Calculations on orthorhombic ordered K0.5Li2.5H2At (C222) with optB88-vdW yield a calculated smallest direct gap of 3.597 eV.

With PBEsol, we obtain for trigonal NaInHfF6 (P312) a calculated band gap of 4.2 eV.

With PBEsol, we obtain for trigonal TiMoCN (P-3m1) (remark: without LO-TO splitting) a highest zone-center phonon frequency of 720 cm-1.

Calculations on Pb5Ge2Si3 (R3m) with r2SCAN yield a calculated band gap of 0.0 eV.

Calculations on PbLa2SnO6 (R3) with EV93 yield a calculated band gap of 3.0 eV.

Calculations on RbCrF6 (R-3) (-3.6% biaxial strain in the (0001) plane, other dimensions held) with r2SCAN yield a net magnetic moment of 0.1 μB/atom.

With rVV10, we obtain for hexagonal TiWS2Te2 (P-6m2) (remark: without LO-TO splitting) a highest zone-center phonon frequency of 345 cm-1.

Calculations on tetragonal zinc gallium selenide (ZnGa2Se4) (P-42m) with MACE-MPA-0 (machine-learned potential) (remark: without LO-TO splitting) yield a highest zone-center phonon frequency of 236 cm-1. As measured, ZnGa2Se4 (alloy, I-42m) has a highest zone-centre phonon of 260.4 cm⁻¹ (room-temperature Raman).

With HISS, we obtain for cubic ScMnRhPt (F-43m) a volume of 16 Å³/atom.

With HSE06, we obtain for HfSiO4 (I41/amd) (+2% biaxial strain in the (110) plane, other dimensions held) a calculated smallest direct gap of 7.372 eV, an energy relative to the unstrained cell of 14.49 meV/atom and a mean in-plane stress, positive in tension of 10.33 GPa.

With rVV10, we obtain for hexagonal ordered TiZnIn0.5Ga0.5 (P-6m2) a density of states within about 0.2 eV of the Fermi level of 0.366 states/eV per atom.

With HSE06, we obtain for rhombohedral Sc4Ir2Pt (R-3m) a calculated band gap of 0.0 eV.

With PET-MAD-S 1.6 (machine-learned potential), we obtain for rhombohedral LaTiN2 (R-3m) a lowest optical phonon at the zone centre (negative if imaginary) of 125.9 cm⁻¹.

With PBEsol, we obtain for rhombohedral ordered Ba0.5Sr0.5F (R-3m) a volume of 27 Å³/atom.

With MN12-SX, we obtain for SrMg2N2 (P-3m1) (+1.5% uniaxial strain along [1-100]) a calculated band gap of 3.1 eV.

With r2SCAN, we obtain for hexagonal ZrTiGe (P-62m) a density of states within about 0.2 eV of the Fermi level of 0.572 states/eV per atom.